DFT results

- WMoS2Te2 (P-6m2): PBE+D3(BJ) formation energy -0.5 eV/atom
- GaAlN2 (P3m1), ordered, space group P3m1, 33% unlike pairs: HSE06@PBE theoretical band gap 3.8 eV
- CaTiO3 (P4mm): PBEsol (remark: doubtful: it relaxed to a cell whose proportions differ from the given one's by over 8%) volume 12 Å³/atom [measured: CaTiO3 (Pnma): volume = 11.17 Å³/atom (diffraction)]
- CrFeIr4Ge2 (R-3m): PET-OMat-S (machine-learned potential) elastic constant C11 245.1 GPa, elastic constant C12 271.2 GPa, elastic constant C13 150.9 GPa, elastic constant C33 191.5 GPa, elastic constant C44 -35.63 GPa
- Ru2CoNiPt4 (R-3m), keeping the Ru2CoNiAl4 lattice: PBE density of states within about 0.2 eV of the Fermi level 1.333 states/eV per atom, spin polarisation near the Fermi level -6.27 %, largest spin moment on one atom 1.372 μB
- Sr2OI2 (Cmmm): r²SCAN formation energy -2.3 eV/atom
- PbCaTi2O6 (P4/mmm), at 4.5 gigapascals: PBEsol volume 11 Å³/atom
- Cs4SnS4 (P-43m), +3.6% biaxial strain in the (001) plane, other dimensions held: PBEsol lowest optical phonon at the zone centre (negative if imaginary) 21.14 cm⁻¹, mean electronic relative permittivity 3.669, long-wavelength refractive index (mean over directions) 1.915, birefringence (extraordinary less ordinary index) 0.028
- La5AlO9 (P3m1): SevenNet-l3i5 (machine-learned potential) lowest optical phonon at the zone centre (negative if imaginary) -249.5 cm⁻¹
- Sn2Si4C5Ge (Pm), ε_[100] = -0.5%, uniaxial: PBE longest distance from C to its first shell of neighbours 2.215 Å, mean transverse strain 0.090 %
- Co2ZrSi6 (Immm): SevenNet-l3i5 (machine-learned potential) bulk modulus 150 GPa
- TiVS4, sheet: r2SCAN+rVV10 magnetic moment 0.2 μB/atom
- A15 Mo3Si (Pm-3n): PBEsol formation energy -0.4 eV/atom [measured: formation enthalpy = -122 kJ/mol (molten-electrolyte EMF)]
- half-Heusler VNiAs: PBEsol elastic constant C12 135.1 GPa, elastic constant C44 48.49 GPa, largest spin moment on one atom 1.620 μB, transverse speed of sound in a polycrystal 2.412 km/s, elastic Debye temperature 334.8 K
- TaReS2Te2 (P-6m2): PBE+D3(BJ) formation energy -0.5 eV/atom
- YScAlN3 (Amm2), at 12 gigapascals: PBE0 theoretical smallest direct gap 2.235 eV
- CdSn2ZnO4 (P4mm): r2SCAN+rVV10 hole mass (harmonic mean over directions) 0.575 m_e
- Nd4NiGa12 (Im-3m): PBE formation energy -0.6 eV/atom
- AuBSe2 (P3m1), biaxial ε∥ = -4.5%, (0001) plane: PBE+D3(BJ) strain normal to the (0001) plane 1.173 %
- MgI2 (R-3m): SevenNet-l3i5+D3(BJ) (machine-learned potential) volume 34 Å³/atom [measured: MgI2 (P-3m1): volume = 34.18 Å³/atom (150 K, diffraction)]
- In2GaAlSe6 (R3), ε_[0001] = +0.75%, uniaxial: PBE (remark: doubtful) density of states within about 0.2 eV of the Fermi level 0.014 states/eV per atom
- Y2Ni8GaAl (Cmmm), +1% biaxial strain in (010), no Poisson relaxation: PBEsol density of states within about 0.4 eV of the Fermi level 0.682 states/eV per atom, energy relative to the unstrained cell 3.081 meV/atom, mean in-plane stress, positive in tension 3.521 GPa
- InGa2As3 (P3m1): PBEsol bulk modulus 63 GPa
- HfTaMo2 (P4/mmm): revPBE volume 18 Å³/atom